HSE06 predicts that monoclinic Cd2 Cs2 O1 Se2(010) surface (space group #12) (6.5-Å-thick slab) has an E<sub>vac</sub> − E<sub>CBM</sub> of 2.35 eV.

HSE06 predicts that a neutral Mo-on-Ta antisite (site 2 of 3) in Hf2Ta3Mo3C8 (space group P1) (32-atom cell, from the pure elements) (remark: doubtful: it includes the strain energy of another functional's geometry) has a ΔE<sub>f</sub> of 1.83 eV.

r²SCAN predicts that a Mg-on-Ge substitution (MgGe) in pyrite-type GeN<sub>2</sub> (Mg doping level: 25%) (remark: doubtful: the moment doesn't fit the electron count, so bands are partly filled on this k-mesh) has a calculated widest band gap in the vicinity of the Fermi level of 1.864 eV and a calculated energy gap between occupied and unoccupied states of 0.000 eV.

r²SCAN+D3(BJ) gives tetragonal Al1 As2 In2 N1(100) surface (space group #119) (4.0-Å-thick slab) a surface energy of 0.71 J/m^2.

PET-OMat-S (machine-learned potential) gives Ge substituting for In in YSc2InN4 (space group Cmmm) (1 in 6) a substitutional energy of 0.62 eV.

LDA gives a Rh-on-Si substitution (RhSi) in beta1-trinickel silicide (sublattice concentration 1/8) a near-Fermi-level density of states (DOS, window half-width ≈ 0.4 eV) of 0.943 states/eV per atom.

HSE06 gives cubic Al1 Ga1 Pd1 Ru1 (space group #216) a near-Fermi-level density of states (DOS, window half-width ≈ 0.4 eV) of 0.278 states/eV per atom, a shear modulus (VRH average) of 83.23 GPa, a VRH Young's modulus of 219.4 GPa, an elastic tensor component C<sub>11</sub> of 280.7 GPa, an elastic tensor component C<sub>12</sub> of 161.0 GPa and an elastic tensor component C<sub>44</sub> of 103.8 GPa.

r²SCAN gives rhombohedral In4 Pd1 Pt2(10-11) surface (space group #166) (7.2-Å-thick slab) (remark: doubtful: the k-mesh, or the interpolation on it, may be too coarse) a near-Fermi-level density of states (DOS, window half-width ≈ 0.2 eV) of 0.396 states/eV per atom.

r²SCAN gives a neutral vanadium vacancy (Vac<sub>V</sub>) (site 3 of 5) in orthorhombic Cu1 Ge3 V12 (space group #47) (32-atom cell, chemical potentials of the pure elements) a ΔE<sub>f</sub> of 2.08 eV.

HSE06 gives RuSi4P4 (space group P1) a calculated widest band gap in the vicinity of the Fermi level of 2.238 eV and a calculated energy gap between occupied and unoccupied states of 2.238 eV. In the lab, RuSi4P4 (P1) shows a band gap of 1.9 eV (powder, diffuse reflectance).

HSEsol predicts that a slab cut parallel to the (100) plane of Bi2 Cs1 F7 (ca. 7 Å thick, in the ordered crystal's own setting, outermost F sites occupied by H) has an E<sub>vac</sub> − E<sub>CBM</sub> of 2.59 eV.

r²SCAN+SOC predicts that the (001) surface of Au4Al (space group P213) (13.8 Å film) has a near-Fermi-level density of states (DOS, window half-width ≈ 0.2 eV) of 0.311 states/eV per atom.

HSE06 gives orthorhombic Ba1 Co1 Ga4 (space group #51) a near-Fermi-level density of states (DOS, window half-width ≈ 0.4 eV) of 0.351 states/eV per atom.

LDA gives the (10-10) surface of MgAgCl3 (space group P-31m) (5.7 Å film) an ionization potential (IP) of 7.35 eV.

HSE06 predicts that a Pt-on-Li substitution (PtLi) (10-fold site) in tetragonal Br2 Li4 O1 (space group #139) (sublattice concentration 1/36) has a calculated widest band gap in the vicinity of the Fermi level of 2.820 eV, a calculated energy gap between occupied and unoccupied states of 1.809 eV, a net spin magnetisation per cell of 1 μB and a largest on-site spin moment of 0.562 μB.

r²SCAN+SOC gives a Sc-on-Hf substitution (ScHf) in trigonal Ge1 Hf1 Mo1 (space group #157) (sublattice concentration 1/9) a near-Fermi-level density of states (DOS, window half-width ≈ 0.4 eV) of 0.816 states/eV per atom.